Simulation summary

compound	space group	case	method	remark	atomic volume [Å3/atom]	measured
Ag	-	+0.75% biaxial strain in the (111) plane	PBEsol+D3(BJ)	doubtful: the k-mesh, or the interpolation on it, may be too coarse	16.1	unstrained Ag (Fm-3m): volume 17.05 Å³/atom (293 K, diffraction)
trigonal NbMo2Se4Te2	P3m1, No. 156	-	rev-vdW-DF2	-	23.1	-
tetragonal CrCu2ZnN	P4/mmm, No. 123	-	LDA	-	10.8	-
Rb3KCa2Pb2	Pm	-	PET-OMAD-S (machine-learned potential)	-	49.2	-